Simulation summary

compound & symmetry & method & remark & result & measured \\
\hline
trigonal Mg2Al2Se5 & P-3m1 & HSE & - & calculated min. direct gap 2.14 eV; calculated band gap with SOC 2.00 eV & - \\
ilmenite CdTiO3 & R-3 & HSE & - & calculated min. direct gap 4.75 eV; density 5.87 g cm⁻³; energy relative to competing phases -20 meV per atom & density 5.8 g/cm³ (ilmenite); CdTiO3 (R-3): band gap 4.03 eV (film, 174.85 nm, UV-Vis transmission) \\
ZnGaF5 & C2/c & HSEsol & - & calculated min. direct gap 6.61 eV; calculated band gap with SOC 6.55 eV; density 4.62 g cm⁻³; energy relative to competing phases 51 meV per atom & - \\
tetragonal Rb2Ge2Se5 & I-42m & HSE & - & calculated min. direct gap 2.52 eV & - \\
Sr6Cr2Ge3MoO18 & P-3m1 & HSE & - & calculated min. direct gap 2.37 eV & - \\
tetragonal KGaSe2 & I-4m2 & HSE & - & calculated min. direct gap 2.21 eV & - \\
K5Ti4O6F9 & P-3m1 & HSE & - & calculated min. direct gap 4.44 eV; density 3.39 g cm⁻³ & - \\
wurtzite BeTe & - & HSE & - & calculated min. direct gap 3.53 eV & BeTe (F-43m): smallest direct gap 4.2 eV \\
monoclinic Mg4Ni3Ga2O10 & C2/m & HSE & - & calculated min. direct gap 4.29 eV; density 5.25 g cm⁻³ & - \\
Li6PbZnGa4F24 & P312 & HSE & - & calculated min. direct gap 5.57 eV; calculated band gap with SOC 5.57 eV & - \\
monoclinic NdYBI2Br6 & C2 & HSE & 4f levels left out & calculated min. direct gap 3.41 eV; calculated band gap with SOC 3.27 eV & - \\
MgZnAl4As4Te2 & Pmn21 & HSE & - & calculated min. direct gap 2.32 eV & - \\